DFT results

When RbSn2Br5 (I4/mcm) is measured, a = 8.433, c = 14.735 Å (tetragonal, (NH4)Pb2Br5 type, 295 K, neutron powder diffraction). According to HSE06+D3, RbSn2Br5 (I4/mcm) has a lattice constant a of 8.243 Å and a lattice constant c of 14.489 Å.

According to B3LYP, InBr (Cmcm) (remark: it relaxed far from the starting structure; of the electrons alone, at long wavelengths) has a refractive index of 1.66 and a birefringence of 0.399.

In experiments on KH (Fm-3m), the formation enthalpy is -57.7 kJ/mol (powder, tabulated standard enthalpy of formation). At the HSEsol level, NaCl-type KH shows a formation energy of -0.25 eV per atom.

At the r²SCAN+D4 level, MnNi (P4/mmm) shows a net magnetic moment of 2.40 μB per atom.

At the HSEsol level, In2BP3O12 (P63/m) shows a formation energy of -2.29 eV per atom.

At the r²SCAN+D3 level, K4Si23 clathrate shows a formation energy of -0.05 eV per atom.

According to r²SCAN+D4, Cs (Im-3m) has a net magnetic moment of 0.00 μB per atom.

As measured, SmScO3 (Pnma) has a volume of 12.70 Å³/atom (diffraction). According to revPBE, orthorhombic perovskite SmScO3 has a volume of 13.2 Å³ per atom.

At the LDA level, Pb3Bi(PO4)3 (Cc) shows a formation energy of -2.19 eV per atom.

As measured, NiGa (Pm-3m) has a = 2.87 Å (B2). According to r²SCAN0, B2 NiGa (Pm-3m) has a lattice constant a of 2.858 Å.

At the HSEsol level, olivine-type Cd2GeO4 shows a calculated least direct gap of 2.80 eV.

At the r2SCAN level, Pb7O4(BO3)Br3 (C2/c) shows a lattice constant a of 16.476 Å, a lattice constant b of 8.943 Å, a lattice constant c of 21.545 Å and a cell angle β of 98.27 degrees.